GeSi5N8 (I-4), neutral N vacancy (next to 3 Si), 28-atom cell; GGA-PBE; average outward relaxation of the first-neighbor shell around the defect: -0.048 Å; maximum host-atom displacement Δr_max: 0.175 Å
ε-Ag3Sn; PBE+D3(BJ) (remark: doubtful: it includes the strain energy of another functional's geometry); formation enthalpy: -0.01 eV/atom; vs experiment: formation enthalpy = -16.7 kJ/mol (ε, 298 K, nominal composition Ag0.744Sn0.256, tin solution calorimetry)
ScZr3N (#63); PET-OMat-S (machine-learned potential); volume: 19.3 Å³ per atom
PdAs2, (001) film, about 9 Å thick; GGA-PBEsol; work function φ: 4.91 eV
B1 ferrous oxide; GGA-PBE; volume: 10.0 Å³ per atom; vs experiment: volume = 10.12 Å³/atom (298 K, diffraction)
β-lithium antimonide, neutral V_Li defect (next to 8 Li), 64-atom cell, Li-rich growth conditions; PBE+D3(BJ) (remark: doubtful: it includes the strain energy of another functional's geometry); E_f: 1.02 eV
Hg3S2Te (#156), (11-20)-oriented surface, d_slab = 6.6 Å; r²SCAN; IP: 5.53 eV
ScAlO3 (scandium aluminate) (#161); r²SCAN; computed bandgap: 5.30 eV
beta-silicon nitride, (0001)-oriented surface, d_slab = 5.8 Å; GGA-PBE; IP: 6.07 eV
In3NAs2 (#156), (11-20)-oriented surface, d_slab = 4.0 Å; GGA-PBEsol; surface formation energy: 0.32 J/m²
Sc6InGaN8 (#71); r2SCAN+SOC (remark: doubtful: it includes the strain energy of another functional's geometry); mixing energy relative to Sc3InN4 and Sc3GaN4 in the Cmmm structure: 7.723 meV/atom
HfTiGe2 (#38), (010)-oriented surface, d_slab = 7.6 Å; GGA-PBE; density of electronic states g(E) within roughly 0.2 eV on either side of the Fermi level: 0.789 states/eV per atom
FeSe (iron(II) selenide) (#186); GGA-PBE (remark: not the ground state); volume: 22.0 Å³ per atom; vs experiment: FeSe (P4/nmm): volume = 19.65 Å³/atom (293 K, diffraction)
VCoSi (#62), (010)-oriented surface, d_slab = 3.6 Å; r²SCAN; work function φ: 4.66 eV
wurtzite AlAs (P63mc), (10-10) surface, 3.5 Å film; HSE06@PBE; computed bandgap: 3.11 eV; vs experiment: bulk AlAs (F-43m): band gap = 2.16 eV (approximate)
epsilon-iron monosilicide; GGA-PBEsol (remark: doubtful: it includes the strain energy of another functional's geometry); formation enthalpy: -0.64 eV/atom; vs experiment: formation enthalpy = -19 kcal/mol (298 K)